First-principles data

π-SnSe (P213) by GGA-PBEsol → mean atomic volume 26.2 Å³/atom; vs measured: SnSe (Fm-3m): volume 27.27 Å³/atom (diffraction)
IrTeSe (No. 62), temperature: 300 by Boltzmann equation in r2SCAN → isotropic average of the lattice thermal conductivity tensor at room temperature (Boltzmann transport, r2SCAN meta-GGA) 14.82 W/m·K, κ_lat along the lowest-conductivity axis (T = 300 K, r²SCAN) 7.93 W/m·K, lattice thermal conductivity anisotropy κ_max/κ_min at room temperature (r2SCAN) 3.3, mean phonon Γ/ω (r2SCAN, 300 K) 0.3 %, ratio of coherence conductivity κ_c to total lattice thermal conductivity κ_L at room temperature (BTE with the r2SCAN functional) 0.74 %
MgAl₃GeN₅ (No. 4) by DD-r2SCANH with spin-orbit coupling → calculated E_g 5.83 eV
K2HfSi3O9·H2O (P212121) by r²SCAN → ΔH_f -2.75 eV per atom
CaLa(O₂)₂F (No. 63) by r²SCAN → K_0 96 GPa
spinel MnRh₂O₄ by r2SCAN+U → K_0 189 GPa
SrZr(BO₃)₂ (No. 148) by HSE06, on the structure from r2SCAN → electronic contribution to the relative permittivity at the HSE06 level 3.08
Sr₇Pb₂Be₆Ti₈O₃₁ (No. 3) by r²SCAN → mean atomic volume 11.2 Å³/atom
ZnAuPS₄ (No. 82) by r2SCAN+rVV10 → ΔH_f -0.35 eV per atom
YGeO₂(AsO₄) (No. 11) by DD-r2SCANH with spin-orbit coupling → calculated E_g 6.37 eV
boron monosulfide (BS) (No. 164) by HSE06+D3 → magnetic moment per atom 0.00 μ_B/atom
rock-salt chromium monotelluride by r²SCAN → density ρ 6.32 g/cc, ΔE vs. competing phases 44 meV/atom, cohesive energy per atom 3.23 eV per atom, DOS at the Fermi level 0.37 per eV per atom
AuAlSnTe₄ (No. 74) by HSE06+D3 → mean atomic volume 26.9 Å³/atom
FeSi-type ruthenium monosilicide by phonons at Γ and the response to a field (r2SCAN) → static relative permittivity supplied to AMSET 49.3, ħω_po 46 meV
NH₄LiSeO₄ (No. 33) by r²SCAN → magnetic moment per atom 0.00 μ_B/atom
TaSbO₄ (No. 9) by HSE → calculated minimum direct band gap 3.81 eV, calculated band gap with SOC 3.68 eV, density ρ 7.42 g/cc, ΔE vs. competing phases -21 meV/atom; vs measured: TaSbO4 (stibiotantalite, Pna21): density 7.5 g/cm³; TaSbO4 (Pna21): band gap 3.7 eV (powder, diffuse reflectance)